| compound | space group | case | expt. | functional | remark | volume per atom [Å³ per atom] |
|---|---|---|---|---|---|---|
| tetragonal Hg₃ZnS₄ | I-42m, no. 121 | - | - | r2SCAN0+SOC | - | 23.7 |
| 10H-silicon carbide | P3m1, no. 156 | - | volume 10.34 Å³/atom (diffraction) | GFN1-xTB (tight binding) | - | 11.3 |
| Cs2KRbAg2P2 | Pm | - | - | AM05 | - | 32.2 |
| tetragonal MoW₂Ta₂ | I4mm, no. 107 | +1% strain applied along the [100] axis | - | EAM (force field) | - | 16.6 |
| Mg4SSe2Te | P-4m2 | -1.6% uniaxial strain along [110] | - | PBEsol | - | 26.7 |
| orthorhombic zinc metavanadate | Amm2, no. 38 | - | ZnV2O6 (C2): volume 11.07 Å³/atom (diffraction) | HSE06 | - | 14.9 |
| rhombohedral Sn₂GeSi₂ | R-3m, no. 166 | +1.6% (0001) biaxial strain | - | GFN1-xTB (tight binding) | - | 26.7 |
| Ge2Sn | Imm2 | - | - | PET-OMAD-S (machine-learned potential) | - | 26.5 |
| tetragonal In₆As₅Sb | P-4m2, no. 115 | - | - | r2SCAN+D3(BJ)-ATM | - | 29.2 |
| CdI2-type SiS2 | P-3m1 | +1% uniaxial strain along [11-20] | unstrained SiS2 (I-42d): volume 21.34 Å³/atom (diffraction) | vdW-DF3-opt2 | - | 18.3 |
| rhombohedral lead metastannate | R-3, no. 148 | - | PbSnO3 (Fd-3m): volume 15.39 Å³/atom (diffraction) | PBEsol | - | 16.5 |
| orthorhombic Rh₂Mo | Cmcm, no. 63 | - | - | optB88-vdW | - | 14.5 |
| HgMoO4 | C2/c | - | volume 13.58 Å³/atom (diffraction) | PBEsol | - | 13.6 |
| InAlPSb | R3m | +2.4% uniaxial strain along [1-100] | - | PBEsol | - | 27.4 |
| monoclinic Al₃CuTi₂ | P2/m, no. 10 | - | - | SevenNet-l3i5 (machine-learned potential) | - | 15.2 |
| hexagonal SiGe | P-6m2, no. 187 | - | - | PBEsol | - | 21.2 |
| Sr3Ti2ZrO9 | P-3m1 | -1.2% biaxial strain in the (0001) plane | - | PET-OMAD-S+D3(BJ) (machine-learned potential) | - | 12.1 |
| tetragonal Sr₃BaCl₄Br₄ | I4mm, no. 107 | - | - | r²SCAN | - | 32.3 |
| tetragonal RhLaP | I4₁md, no. 109 | -0.8% strain applied along the [110] axis | - | r²SCAN | - | 20.5 |
| A15 AuTa₃ | - | - | volume 17.78 Å³/atom (diffraction) | HSE06 | - | 17.7 |
| Ta2HfW5 | P-4m2 | - | - | SevenNet-l3i5 (machine-learned potential) | - | 17.1 |
| K2MnF2Cl4 | I4/mmm | - | - | r²SCAN | - | 22.8 |
| tetragonal YZnCa₂ | P4mm, no. 99 | - | - | mBEEF | - | 32.1 |
| La3CoSn | Pm-3m | +1.6% biaxial strain in the (111) plane | - | LDA | - | 28.7 |
| cubic InRuBa₂O₆ | Fm-3m, no. 225 | - | InRuBa2O6 (P-3m1): volume 14.34 Å³/atom (diffraction) | r²SCAN | not the ground state | 13.9 |
| anti-CdI2-type dititanium oxide | - | +2% strain applied along the [1-100] axis | - | PBEsol+U | - | 12.6 |
| scheelite-type yttrium orthovanadate | I4₁/a, no. 88 | - | YVO4 (I41/amd): volume 13.28 Å³/atom (diffraction) | AM05 | - | 11.7 |
| antiperovskite La3AlN | Pm-3m | - | - | HSE06 | - | 26.5 |
| tetragonal Cu₈Ru | I4/mmm, no. 139 | under 3 GPa | - | r²SCAN | - | 11.6 |
| orthorhombic Pt₄VMnMo₂ | Cmmm, no. 65 | - | - | PBEsol | - | 14.3 |
| defect chalcopyrite HgAl2Se4 | I-4 | - | volume 24.99 Å³/atom (diffraction) | LDA | - | 24.4 |
| hexagonal In₂Ni₃Ge | P6/mmm, no. 191 | - | - | SCAN+rVV10 | - | 15.7 |